Benchmark for spinel Lu2MnS4

### Lattice constant a
| source | value | notes |
|---|---|---|
| DFT (PBEsol) | 10.75 Å | calculated |
| measured | 10.921 Å | spinel |

### Volume
| source | value | notes |
|---|---|---|
| DFT (PBEsol) | 22.17 Å³/atom | calculated |
| DFT (PBE) | 23.25 Å³/atom | calculated |
| r2SCAN meta-GGA | 23.12 Å³/atom | calculated |
| PET-OMat-S+D3(BJ) (machine-learned potential) | 22.38 Å³/atom | calculated |
| measured | 23.26 Å³/atom | diffraction |

### Density
| source | value | notes |
|---|---|---|
| DFT (PBE) | 5.44 g/cm³ | calculated |
| r2SCAN meta-GGA | 5.47 g/cm³ | calculated |
| DFT (PBEsol) | 5.705 g/cm³ | calculated |
| measured | 5.44 g/cm³ | spinel |